With RPBE//rev-vdW-DF2, we obtain for Mo8O23 (P2/c, #13) (remark: not checked against measurements) a formation energy of -1.83 eV per atom. In experiments on it, the formation enthalpy is -5823.8 kJ/mol (298 K).
Calculations on Ta2C (P-3m1, #164) with optB86b-vdW on r²SCAN geometries yield a formation energy (against diamond) of -0.66 eV per atom.
With RPBE on rescaled r²SCAN geometries, we obtain for Al3Sc (Pm-3m, #221) a formation energy of -0.44 eV per atom. When it is measured, the formation enthalpy is -174 kJ/mol (L12 ordered cubic, 300 K).
Calculations on gamma-MoC (P-6m2, #187) with rev-vdW-DF2 (remark: not checked against measurements) yield a formation energy of -0.20 eV per atom. In the lab, it shows a formation enthalpy of -8.4 kJ/mol (simple hexagonal, 298 K).
With RPBE//rev-vdW-DF2, we obtain for HfBr4 (C2/c, #15) (remark: not checked against measurements; has imaginary modes) a formation energy (from solid Hf and Br₂ gas) of -1.39 eV per atom.
Calculations on RuTi (Pm-3m, #221) with r2SCAN meta-GGA yield a formation energy of -0.85 eV per atom. In the lab, it shows a formation enthalpy of -154 kJ/mol (by calorimetry).
With optB88-vdW//rev-vdW-DF2, we obtain for B2 NiAl a formation energy of -0.66 eV per atom. In experiments on NiAl (Pm-3m), the formation enthalpy is -133 kJ/mol, or -0.687 eV per atom (give or take 0.018, at room temperature, by solution calorimetry).
With rev-vdW-DF2, we obtain for TaF5 (C2/m) (remark: not checked against measurements; has imaginary modes) a formation energy of -3.30 eV per atom. Experimentally, it has a formation enthalpy of -3.289 eV/atom (298 K, fluorine bomb calorimetry).
With RPBE//rev-vdW-DF2, we obtain for Nb3I8 (R-3m, #166) (remark: not checked against measurements; open d shells are described poorly without a U) a formation energy (from solid Nb and I₂ gas) of -0.49 eV per atom.
Calculations on Ti7O13 (P-1) with optB88-vdW//rev-vdW-DF2 (remark: not checked against measurements; has imaginary modes; open d shells are described poorly without a U; a lower electronic state may exist) yield a formation energy of -3.28 eV per atom. Experiment gives it a formation enthalpy of -6178 kJ/mol (298 K).
With r²SCAN+rVV10//rev-vdW-DF2, we obtain for ZrF4 (P2_1/c, #14) (remark: not checked against measurements) a formation energy of -4.10 eV per atom. In the lab, ZrF4 (β, monoclinic, C2/c) shows a formation enthalpy of -456.8 kcal/mol (single crystal, 298.15 K).
Calculations on tetragonal Mo5Si3 (I4/mcm) with RPBE//rev-vdW-DF2 yield a formation energy of -0.39 eV per atom. In experiments on Mo5Si3 (I4/mcm), the formation enthalpy is -74 kcal/mol, or -0.401 eV/atom (298 K).